Computed values

orthorhombic LiCuVO4, -3% (010) biaxial strain | PBEsol | lattice constant a: 5.468 Å | lattice constant b: 5.868 Å | lattice constant c: 8.449 Å | density: 4.543 g/cm³ | mean distance to the nearest neighbour: 1.799 Å | shortest distance from O to its first shell of neighbours: 1.673 Å [lab value: LiCuVO4 (Imma): a = 5.648, b = 5.786, c = 8.694 Å (single crystal, 1.6 K, single-crystal neutron diffraction, on the paper's own axes)]
HfWO5 (I4mm), pressurized to 10 GPa | PBE | lattice constant a: 5.309 Å | lattice constant c: 8.947 Å | density: 5.826 g/cm³ | mean distance to the nearest neighbour: 1.843 Å | shortest distance from O to its first shell of neighbours: 1.785 Å | longest distance from O to its first shell of neighbours: 1.983 Å
TaMo2ReS8 (Pmm2), -1% biaxial strain in the (010) plane | r²SCAN+D3(BJ) | lattice constant a: 3.150 Å | lattice constant b: 12.41 Å | lattice constant c: 5.460 Å | density: 6.346 g/cm³ | mean distance to the nearest neighbour: 2.394 Å | shortest distance from S to its first shell of neighbours: 2.386 Å
MnO2 (P42nm) | PBE | lattice constant a: 4.452 Å | lattice constant c: 2.883 Å | density: 5.054 g/cm³ | mean distance to the nearest neighbour: 1.877 Å [lab value: MnO2 (pyrolusite, P42/mnm): density = 5.026 g/cm³ (specific gravity)]
C2/c FeSiO3 clinopyroxene | PBE+U | lattice constant a: 10.11 Å | lattice constant b: 9.163 Å | lattice constant c: 5.439 Å | β of the conventional cell: 111.4 °
Ga2AlP3 (P3m1), +2% uniaxial strain along [0001] | PBEsol | lattice constant a: 3.838 Å | lattice constant c: 9.624 Å | density: 3.507 g/cm³ | mean distance to the nearest neighbour: 2.363 Å | shortest distance from Al to its first shell of neighbours: 2.365 Å | longest distance from Al to its first shell of neighbours: 2.395 Å
CdSnS2 (P4mm) | rev-vdW-DF2 | lattice constant a: 5.024 Å | lattice constant c: 3.842 Å | density: 5.054 g/cm³ | mean distance to the nearest neighbour: 2.643 Å
KLaZrTiO6 (I-4), +3% (001) biaxial strain | r²SCAN | lattice constant a: 5.791 Å | lattice constant c: 7.997 Å | density: 5.116 g/cm³ | mean distance to the nearest neighbour: 2.122 Å | shortest distance from O to its first shell of neighbours: 1.934 Å | longest distance from O to its first shell of neighbours: 2.138 Å
beta-Sn3N4, +2% strain applied along the [0001] axis | PBEsol | lattice constant a: 8.781 Å | lattice constant c: 3.504 Å | density: 5.850 g/cm³ | mean distance to the nearest neighbour: 2.035 Å | shortest distance from Sn to its first shell of neighbours: 2.024 Å | longest distance from Sn to its first shell of neighbours: 2.064 Å [lab value: unstrained Sn3N4 (γ, spinel, Fd-3m): density = 7.42 g/cm³]
KAgBr2 (P-3m1) | r²SCAN | lattice constant a: 4.292 Å | lattice constant c: 7.354 Å | density: 4.342 g/cm³ | mean distance to the nearest neighbour: 3.013 Å | shortest distance from K to its first shell of neighbours: 3.254 Å | longest distance from K to its first shell of neighbours: 3.677 Å
YAlO3 (R32) | PBEsol | lattice constant a: 5.335 Å | lattice constant c: 13.77 Å | density: 4.812 g/cm³ | mean distance to the nearest neighbour: 2.007 Å | shortest distance from Y to its first shell of neighbours: 2.133 Å | longest distance from Y to its first shell of neighbours: 2.380 Å [lab value: YAlO3 (perovskite, Pnma): density = 5.37 g/cm³ (single crystal)]
GaAl5P5As (Cm) | PBE | lattice constant a: 17.07 Å | lattice constant b: 3.921 Å | lattice constant c: 7.841 Å | density: 2.823 g/cm³ | mean distance to the nearest neighbour: 2.389 Å | β of the conventional cell: 103.3 °